{"compound": "rhombohedral Pb7STe6", "space_group": "R-3m", "system": "at a pressure of 4 GPa", "method": "GFN1-xTB (tight binding)", "mean atomic volume [Å^3/atom]": 27.9}
{"compound": "cubic potassium metatantalate", "system": "relaxed from P4mm", "method": "HSE", "mean atomic volume [Å^3/atom]": 12.7, "observed": "volume 12.69 Å³/atom (298 K, diffraction)"}
{"compound": "TiMoN2", "space_group": "P-3m1", "method": "r²SCAN", "calculated density [g/cm3]": 7.253, "average distance from each atom to its closest neighbor [Å]": 2.138, "cell parameter a [Å]": 2.863, "unit-cell edge length c [Å]": 5.542, "mean bond length between the Ti site and its 6 nearest neighbours [Å]": 2.118}
{"compound": "Ti2ScN", "space_group": "R-3m", "system": "on the lattice of Ti2GaN", "method": "GGA-PBEsol", "c13 [GPa]": 112.8, "c33 [GPa]": 284.3, "c44 [GPa]": 44.53, "isotropic Poisson ratio (VRH)": 0.324, "longitudinal wave velocity of the polycrystalline aggregate [km/s]": 7.438, "transverse acoustic velocity vT in polycrystalline form [km/s]": 3.798}
{"compound": "rhombohedral NaLaTi2O6 (sodium lanthanum titanate)", "space_group": "R3", "method": "optB88-vdW", "hole effective mass (harmonic mean over directions) [m_0]": 2.514}
{"compound": "CFN", "space_group": "I4mm", "method": "revM06", "calculated minimum direct band gap [eV]": 9.662}
{"compound": "monoclinic BaIn2O4", "space_group": "P21/m", "method": "MS-B86bl", "hole effective mass (harmonic mean over directions) [m_0]": 1.484}
{"compound": "orthorhombic Sn2S2TeSe", "space_group": "Pmc21", "method": "r2SCAN+rVV10", "remark": "doubtful: it includes the strain energy of another functional's geometry", "formation energy per atom [eV atom⁻¹]": -0.41}
{"compound": "tetragonal Ni2Co3", "space_group": "I4/mmm", "system": "in the unit cell of Rh2Co3", "method": "MVS", "magnetic moment [Bohr magnetons per atom]": 1.45, "observed": "unstrained Co0.6Ni0.4 (alloy, Fm-3m): saturation moment per atom 1.33 μB"}
{"compound": "Na2Ba2UO2S4", "space_group": "P-1", "system": "+4.5% biaxial strain in the (001) plane", "method": "PET-OMat-S (machine-learned potential)", "strain-induced change in total energy [meV/atom]": 15.67, "mean in-plane stress σ∥ (positive = tensile) [GPa]": 2.122}
{"compound": "tetragonal V5CrFe4", "space_group": "P4/mmm", "method": "r²SCAN", "remark": "doubtful", "magnetic moment [Bohr magnetons per atom]": 0.27}
{"compound": "chalcopyrite zinc germanium diphosphide", "space_group": "I-42d", "system": "(110) in-plane biaxial strain of -0.5%", "method": "PET-OMat-S (machine-learned potential)", "mean atomic volume [Å^3/atom]": 20.3, "observed": "unstrained ZnGeP2 (I-42d): volume 20.05 Å³/atom (diffraction)"}
{"compound": "hexagonal Y3FeIn5", "space_group": "P-62m", "method": "MACE-MPA-0 (machine-learned potential)", "remark": "not the ground state; without LO-TO splitting", "highest-frequency Γ mode without LO–TO splitting [1/cm]": 167}
{"compound": "rhombohedral CsScO2", "space_group": "R-3m", "method": "RPA@r2SCAN", "remark": "doubtful: it includes the strain energy of another functional's geometry", "formation energy per atom [eV atom⁻¹]": -2.86}
{"compound": "Mn14FeCo", "space_group": "P4/mmm", "method": "vdW-DF2", "N(E) within ~0.4 eV of EF [states/eV per atom]": 1.474, "electron spin polarization in an energy window around EF [%]": -1.03, "max. atomic spin moment ms [μ_B]": 0.566}
{"compound": "tetragonal GaAlSe2", "space_group": "I4/mcm", "system": "(001) in-plane biaxial strain of +1%", "method": "HSE", "mean atomic volume [Å^3/atom]": 24.1}
{"compound": "MnFe3PtNi3", "space_group": "Imm2", "system": "-0.5% biaxial strain in the (001) plane", "method": "GGA-PBEsol", "N(E) within ~0.2 eV of EF [states/eV per atom]": 1.000, "electron spin polarization in an energy window around EF [%]": 10.64, "max. atomic spin moment ms [μ_B]": 2.604, "strain-induced change in total energy [meV/atom]": 0.494, "mean in-plane stress σ∥ (positive = tensile) [GPa]": -1.370}
{"compound": "CBr2OS", "space_group": "P21/c", "method": "r2SCAN+D3(BJ)", "remark": "without LO-TO splitting", "highest-frequency Γ mode without LO–TO splitting [1/cm]": 1831}
{"compound": "rhombohedral Sr3In2O4Te2", "space_group": "R-3m", "method": "OFR2", "N(E) within ~0.4 eV of EF [states/eV per atom]": 0.258}
{"compound": "FePt3", "space_group": "R-3m", "method": "EAM (force field)", "isotropic shear modulus μ (Hill approximation) [GPa]": 66.36, "Young's modulus E in the Hill approximation [GPa]": 182.6, "c11 [GPa]": 369.6, "c12 [GPa]": 211.8, "c13 [GPa]": 180.3, "c33 [GPa]": 330.3}
{"compound": "hexagonal Ti4C2PSe", "space_group": "P-6m2", "method": "DFT-LDA", "N(E) within ~0.2 eV of EF [states/eV per atom]": 0.419}
{"compound": "orthorhombic Cd2Be3S3Se2", "space_group": "Imm2", "method": "r²SCAN", "calculated density [g/cm3]": 4.310, "average distance from each atom to its closest neighbor [Å]": 2.254, "cell parameter a [Å]": 3.702, "b [Å]": 3.760, "unit-cell edge length c [Å]": 28.01, "mean bond length between the Be site and its 4 nearest neighbours [Å]": 2.199}
{"compound": "trigonal VPt3Se6Te2", "space_group": "P3m1", "system": "+1% [11-20] uniaxial strain", "method": "r2SCAN+D3(BJ)", "avg. transverse strain εT [%]": -0.465}
{"compound": "Mo3S2Se4", "space_group": "Cm", "system": "+0.75% biaxial strain in the (001) plane", "method": "PET-OMat-S+D3(BJ) (machine-learned potential)", "mean atomic volume [Å^3/atom]": 19.1}